Compound, Symmetry, System, Method, Result, measured
FeSeS, "Pmn21, #31", "+2.4% equibiaxial strain in (100), other strain components zero", PET-OMAD-S (machine-learned potential), "energy relative to the unstrained cell 17.63 meV/atom; mean in-plane stress, positive in tension 7.605 GPa", -
Li3Zn, "Fm-3m, #225", cell parameters taken from Li3Au, PW91, lowest optical phonon at the zone centre (negative if imaginary) 186.0 cm⁻¹, -
PbCdSeTe, R3m, at 4.5 GPa, DFT (r2SCAN), volume 27 Å³ per atom, -
Fe2CoNiB4, "Pm, #6", +5.4% [001]/[010] shear strain, DFT-PBEsol, density of states within about 0.4 eV of the Fermi level 0.572 states/eV per atom; spin polarisation near the Fermi level -33.52 %; largest spin moment on one atom 0.784 μB; energy relative to the unstrained cell 14.54 meV/atom; shear stress 11.25 GPa, -
Zn4SiGe3N8, "P1, #1", "+2.4% strain along the [010] axis, no transverse cell relaxation", DFT (r2SCAN), computed smallest direct gap 2.304 eV, -
Cr2AsBr2I, "Pmm2, #25", -, rev-vdW-DF2, computed band gap 0.0 eV, -
YIn4N5, "I4/mmm, #139", cell parameters taken from YSc4N5, hybrid DFT (HSE06), computed smallest direct gap 1.802 eV, -
Cr2WMoN4, "Pmm2, #25", (001)-plane biaxial strain: +1.5%, WC, density of states within about 0.2 eV of the Fermi level 0.611 states/eV per atom; spin polarisation near the Fermi level 14.39 %; largest spin moment on one atom 1.168 μB, -
Ba2ScTaO6, "Pmm2, #25", -, rSCAN, hole mass (harmonic mean over directions) 1.637 m_e, -
NaAg4Sb2, "R-3m, #166", -, PET-MAD-S 1.6 (machine-learned potential), formation energy -0.1 eV per atom, -
MoNbS4, "P-6m2, #187", -, r²SCAN+D3(BJ)-ATM, volume 19 Å³ per atom, -
Na3GdI6, C2, -, PBE+U, magnetic moment 0.7 μB per atom, -
Mn5FeSn2, "Amm2, #38", at a pressure of 10 GPa, DFT-PBEsol, magnetic moment 1.2 μB per atom, -
CdSb-type zinc monoarsenide, -, -, DFT-PBE, lattice constant a 5.736 Å; lattice constant b 7.324 Å; lattice constant c 7.637 Å; density 5.808 g/cm³; mean distance to the nearest neighbour 2.478 Å; shortest distance from As to its first shell of neighbours 2.462 Å, "a = 5.661, b = 7.277, c = 7.56 Å (100 K, diffraction, on the paper's own axes)"
Eu3Co3Sb4, "I-43d, #220", -, PBE+U, formation energy -0.3 eV per atom, -
MgCu4Sn, F-43m, at 16 GPa, RPBE+D3, computed band gap 0.0 eV, -